r²SCAN gives lithium borohydride monoammoniate (space group Pnma) an electronic permittivity by r2SCAN of 2.22.
HSE predicts that Sn₅S₆ (space group P1̄) has a calculated least direct gap of 1.33 eV and a calculated band gap with spin-orbit coupling of 1.11 eV.
r2SCAN+U predicts that MnZrO₃ (space group R3̄) has a bulk modulus of 156 GPa.
r²SCAN predicts that ye'elimite (calcium sulfoaluminate) (space group I4̄3m) has a formation energy of -3.08 eV/atom. Measurements on Ca4Al6O12(SO4) (mainly orthorhombic ye'elimite with minor cubic polymorph, Pcc2) find a formation enthalpy of -8524 kJ/mol (powder, 298.15 K).
r²SCAN predicts that the (001) surface of MgGa₂SnN₄ (space group I4̄) (remark: may be polar) has a surface energy of 2.37 J/m2.
r²SCAN predicts that NaAgF₂ (space group R3̄m) has a density of 5.27 g/cm³, an energy above competing phases of 8 meV/atom and a cohesive energy of 3.47 eV/atom.
r²SCAN predicts that NaBiO₂ (space group C2/c) has a shear modulus of 25 GPa and a Young's modulus of 64 GPa.
a photovoltaic cell's simulation (drift-diffusion, with HSE06's gap and AMSET on r2SCAN's bands) gives Cd₄BeTe₅ (space group Imm2) (light: lamp, lifetime: 1, gap: HSE06, bands: semilocal) a cell efficiency under the lamp of 26.7 %, an open-circuit voltage under the lamp of 0.77 V, a short-circuit current per watt under the lamp of 453 mA/W and a fill factor under the lamp of 77 %.